First-principles data

[GGA-PBE] CuPt-ordered AsIn2Sb (#160): calculated density = 5.36 g/cc, energy relative to competing phases = 25 meV per atom, cohesion energy = 2.73 eV atom⁻¹, total DOS at the Fermi energy = 0.031 per eV per atom
[r²SCAN] YFe2GeSi (I4mm): calculated density = 6.20 g/cc, energy relative to competing phases = 2 meV per atom, cohesion energy = 4.93 eV atom⁻¹, total DOS at the Fermi energy = 0.27 per eV per atom
[GGA-PBE] CoGa2Zn (#14): V/N = 16 Å^3/atom
[r²SCAN] PaO2H (Fm-3m): magnetic moment = 0.0 Bohr magnetons per atom
[r²SCAN] AlCd2CsTe4 (#20): magnetic moment = 0.0 Bohr magnetons per atom
[r²SCAN] Ni3V2O8 (P21/c): calculated density = 4.67 g/cc, energy relative to competing phases = 60 meV per atom, cohesion energy = 5.45 eV atom⁻¹; vs experiment: Ni3V2O8 (Cmce): density 4.86 g/cm³ (powder, X-ray density, X-ray and neutron diffraction)
[r²SCAN] LiO5RbSi2 (#18): formation energy = -2.8 eV atom⁻¹
[r²SCAN] O12Sc3Y5 (#2): bulk modulus B = 169 GPa
[PBE+D3] C5H2N3Cl (#1): calculated band gap = 2.8 eV
[r²SCAN] BaCuSeF (P4/nmm): formation energy = -2.3 eV atom⁻¹
[r²SCAN] La2NiNpO6 (#14): calculated density = 7.88 g/cc, energy relative to competing phases = 135 meV per atom, cohesion energy = 6.49 eV atom⁻¹
[GGA-PBE] SrSi2-type barium silicide: formation energy = -0.4 eV atom⁻¹; vs experiment: BaSi2 (Pnma): formation enthalpy -140 kJ/mol (powder, Knudsen effusion vapour pressures)
[TASK] LiBS2 (Fmmm): calculated offset of the lowest direct gap above the band gap from the TASK meta-GGA = 0.00 eV
[r²SCAN] MgVO(PO4) (C2/c): magnetic moment = 0.0 Bohr magnetons per atom
[GGA-PBE] K2BaMnS4 (I-42m): formation energy = -1.1 eV atom⁻¹
[r²SCAN+U] iron tribromide (FeBr3) (#148): V/N = 29 Å^3/atom
[GGA-PBE] AlMnSi (#99): V/N = 12 Å^3/atom
[r²SCAN fit to orders, Monte Carlo] MnTaO4 (I41md), transition: Curie: Curie temperature from energy mapping = 155 K
[HSE] BaF6OSc2 (#127): calculated band gap = 5.7 eV
[r²SCAN] Cr2HgLi2O8 (#12): calculated density = 4.64 g/cc, energy relative to competing phases = 39 meV per atom, cohesion energy = 4.29 eV atom⁻¹
[HSE] lithium indium double tungstate (LiInW2O8) (#15): calculated minimum direct band gap = 4.86 eV, calculated density = 7.36 g/cc, energy relative to competing phases = 6 meV per atom; vs experiment: density 7.42 g/cm³ (X-ray density, X-ray diffraction)
[r²SCAN] Cu2MgCo3O8 (R-3m): calculated density = 5.70 g/cc, energy relative to competing phases = 19 meV per atom, cohesion energy = 4.68 eV atom⁻¹, total DOS at the Fermi energy = 0.47 per eV per atom
[r²SCAN] BaCu5Ge3 (#63): calculated band gap = 0.0 eV
[r²SCANh] YBi2O4Cl (P4/mmm): formation energy = -2.2 eV atom⁻¹
[HSE] As2GaNaRb2 (#51): calculated band gap = 0.0 eV
[r²SCAN] Ni2Sb2Sr (#139): magnetic moment = 0.0 Bohr magnetons per atom
[r²SCAN] Ba3GeO9Si2 (#8): formation energy = -3.0 eV atom⁻¹
[GGA-PBE] BBeH5 (#24): magnetic moment = 0.0 Bohr magnetons per atom
[r²SCAN] Lu2Mn3Ni14 (#166): calculated band gap = 0.0 eV
[HSE] MgAl2O(BO3)2 (R-3): V/N = 12 Å^3/atom
[r²SCAN+rVV10] Cl6Cs2FeMn (#12): formation energy = -1.9 eV atom⁻¹
[r²SCAN+rVV10] SSe3SnTl4 (#9): magnetic moment = 0.0 Bohr magnetons per atom